Q: What does AM05 give for IrAs3 (Im-3)?
A: The incompressibility is 144 GPa.
Experiment gives it a bulk modulus of 150 GPa (skutterudite).

Task: estimate the r2SCANh result for ErFeO3 (erbium ferrite) (Pnma).
Answer: heat of formation -2.95 eV/atom
Experiment gives it a formation enthalpy of -1400 kJ/mol (298.15 K, solid-state electrochemical cells and DSC).

Task: estimate the vdW-DF3-opt2 result for Ca3Fe2O12Si3 (Ia-3d).
Answer: incompressibility 146 GPa
In the lab, it shows a bulk modulus of 157 GPa (andradite garnet, adiabatic).

Task: estimate the MS2 result for La3Te4 (I-43d).
Answer: atomic volume 31.5 Å3/atom
Experiment gives it a volume of 31.79 Å³/atom (diffraction).

Q: What does r2SCAN0 give for BBe2HO4 (Pbca)?
A: The calculated Eg is 8.91 eV.

Q: What does MS2 give for K3SbS4 (Cmc21)?
A: The calculated minimum direct band gap is 2.76 eV.

Q: What does PBE0 give for B1 strontium monoselenide?
A: The c33 is 101 GPa, the c44 is 22.7 GPa and the c66 is 22.7 GPa.

Task: estimate the r2SCANh result for EuTiO3 (Pm-3m).
Answer: calculated minimum direct band gap 0.21 eV